Calculated properties

Calculations on Rb5Ca2As3 [I4/mmm] with GGA-PBE yield a bulk modulus K of 18 GPa.

Calculations on the (10-10) surface of SiO2 [#155] (4.6 Å film) with GGA-PBE yield a surface energy σ of 1.06 J/m^2. In experiments on SiO2 (quartz, P3121), the surface energy is 1.03 J/m² (single crystal, (10-10) face, fracture surface energy, may include dissipation, double cantilever beam cleavage).

With GGA-PBE, we obtain for Cu substituting for Zn in spinel ZnGa2O4 [Fd-3m] (1 in 4) (remark: doubtful: it includes the strain energy of another functional's geometry) an energy of substitution of 2.60 eV.

With r²SCAN+rVV10, we obtain for FeI2 [#164] a DOS within ~0.4 eV of E_F of 0.740 states/eV per atom and a maximum site-projected spin moment of 3.495 μB. When it is measured, the ordered moment is 3.7 μB (CdI2 type, for Fe).

Calculations on the (100) surface of VCoNiSi6 [I4mm] (3.6 Å film) with GGA-PBE yield a mean nearest-neighbour (NN) spacing of 2.349 Å, a slab thickness between the outermost nuclei of 2.376 Å and a closest atom–atom distance of 2.263 Å.

With PBE+D3(BJ), we obtain for P substituting for Se (site 7 of 7) in Ti4SSe7 [Pm] (1 in 28) a lattice parameter along the a axis of 5.976 Å, a unit cell dimension b of 3.446 Å, a c of 12.17 Å, an average distance from the dopant site to its 3 nearest neighbors of 2.411 Å and a relative change in volume per atom of 0.501 %.

With GGA-PBE, we obtain for Ga6P3SbAs2 [#5] an avg. distance from Sb to its 4 NNs of 2.610 Å and an avg. distance from As to its 4 NNs of 2.472 Å.

With GGA-PBE, we obtain for a (001)-cut slab of MgCuAl2 (about 14 Å thick, with Cd for the outermost Al) an electron work function of 4.02 eV.

Calculations on the (0001) surface of SnO2 [#154] (14.6 Å film) with RPBE+D3 yield a calculated direct gap E_g,dir of 1.782 eV. In experiments on bulk SnO2 (rutile, P42/mnm), the band gap is 3.8 eV (powder, UV-vis-NIR diffuse reflectance).

Calculations on the (110) surface of KI [#221] (12.3 Å film) with PBE+D4 (remark: doubtful: it includes the strain energy of another functional's geometry) yield a surface energy σ of 0.19 J/m^2. When KI (Fm-3m) is measured, the surface energy is 0.139 J/m² ((001) face, extrapolated to 0 K, cleavage or contact angle).

Calculations on V_Ca^{×} in CaLaSn [#194] (36-atom cell) with GGA-PBE yield a DOS within ~0.4 eV of E_F of 0.695 states/eV per atom.

Calculations on the (101) surface of Mg2Zn [#139] (15.5 Å film) with GGA-PBE (remark: doubtful) yield a DOS within ~0.2 eV of E_F of 0.436 states/eV per atom.